Calculated properties

| compound | symmetry | system | method | remark | ω_max(Γ) [cm⁻¹] | experiment |
|---|---|---|---|---|---|---|
| EuGe2-type CaSi2 | - | (11-20) plane strained biaxially by -0.75% | DFT (LDA) | without LO-TO splitting | 446 | unstrained CaSi2 (layered Zintl phase, R-3m): highest zone-centre phonon 415 cm⁻¹ (powder, Raman spectroscopy) |
| ordered Mg0.5Zn0.5O | #160 | at 3 GPa | DFT (PBE) | without LO-TO splitting | 545 | - |
| TaRhCu2 | #123 | - | DFT (PBEsol) | without LO-TO splitting | 217 | - |
| Pb3SSe2 | #164 | - | DFT (PBE) | without LO-TO splitting | 192 | - |
| defect chalcopyrite CdAl2Te4 | - | - | DFT (LDA) | without LO-TO splitting | 333 | - |
| Li2MgPbGe2 | #160 | - | PET-OMat-S (machine-learned potential) | without LO-TO splitting | 284 | - |
| ordered InTe0.5Se0.5 | #160 | - | PBE+D3(BJ) | without LO-TO splitting | 206 | - |
| zinc blende GaN | - | at 6 GPa | DFT (PBEsol) | without LO-TO splitting | 558 | GaN (F-43m) at ambient pressure: highest zone-centre phonon 552 cm⁻¹ |
| ordered Ge0.5Si0.5C | #187 | uniaxial [0001] strain of +0.5% | PBEsol+D3(BJ)-ATM | without LO-TO splitting | 937 | - |
| ordered In0.5Al0.5N | #156 | same cell size and shape as GaAlN2 | DFT (PBE) | without LO-TO splitting | 906 | - |
| SbFeO3 | #160 | - | DFT (LDA) | without LO-TO splitting | 631 | - |
| MoCo3GeSi3 | R3 | - | PET-OMat-S (machine-learned potential) | without LO-TO splitting | 417 | - |
| CsCl-type HfOs | - | +2% biaxial strain in (111), no Poisson relaxation | MACE-MPA-0 (machine-learned potential) | without LO-TO splitting | 128 | - |
| Sr2CaGa3Ge3H3 | R3 | - | DFT (r2SCAN) | without LO-TO splitting | 1221 | - |
| YInN2 | R-3m | - | DFT (PBEsol) | without LO-TO splitting | 544 | - |
| Li2PbNP | #123 | - | DFT (PBE) | without LO-TO splitting | 583 | - |
| Sn2GeSi | Cm | - | PET-OMat-S (machine-learned potential) | without LO-TO splitting | 426 | - |
| Ge2Sb2STe4 | #8 | - | PET-OMAD-S (machine-learned potential) | without LO-TO splitting | 264 | - |
| wurtzite Si0.5Ge0.5 | - | uniaxial [11-20] strain of -3% | PW91 | without LO-TO splitting | 411 | Si0.5Ge0.5 (diamond-type random alloy, Fd-3m): highest zone-centre phonon 490 cm⁻¹ (film, 300 K, Raman scattering) |
| Fe6PdNi | #123 | - | PET-OMat-S (machine-learned potential) | doubtful: it relaxed to a cell whose proportions differ from the given one's by over 8%; without LO-TO splitting | 285 | - |
| CdVN2 | #166 | - | MACE-MPA-0 (machine-learned potential) | without LO-TO splitting | 482 | - |
| Ag3Al | Fm-3m | - | DFT (LDA) | without LO-TO splitting | 207 | - |
| 4H-ZnS | #186 | - | DFT (PBEsol) | without LO-TO splitting | 338 | ZnS (F-43m): highest zone-centre phonon 277 cm⁻¹ (Raman scattering at room temperature) |
| CdHg3STe3 | Pmm2 | +2.25% uniaxial strain along [100], other dimensions held | DFT (PBE) | without LO-TO splitting | 209 | - |
| rock-salt HfC | Fm-3m | +1.12% shear strain between [001] and [110] | DFT (LDA) | without LO-TO splitting | 464 | - |
| RuNiSi2 | #123 | at 3 GPa | DFT (PBE) | without LO-TO splitting | 442 | - |
| ordered Ta0.25Nb0.75As0.5Sb0.5 | #8 | - | PET-OMat-S (machine-learned potential) | without LO-TO splitting | 270 | - |
| YSc2N3 | #11 | - | DFT (PBEsol) | without LO-TO splitting | 621 | - |
| ZrSiS | #129 | - | DFT (PBE) | without LO-TO splitting | 341 | highest zone-centre phonon 347 cm⁻¹ (tetragonal PbFCl-type, single crystal, 300 K, Raman spectroscopy) |
| ZrTiN2 | P4/mmm | at 6 GPa | PET-OMAD-S (machine-learned potential) | without LO-TO splitting | 600 | - |
| wurtzite CdS | P63mc | at 1 GPa | DFT (PBE) | without LO-TO splitting | 289 | CdS (F-43m): highest zone-centre phonon 246 cm⁻¹ (film, 4.1 nm, 100 K, in situ resonant Raman) |
| Gd3CeO4 | #38 | - | SevenNet-0 (machine-learned potential) | without LO-TO splitting | 327 | - |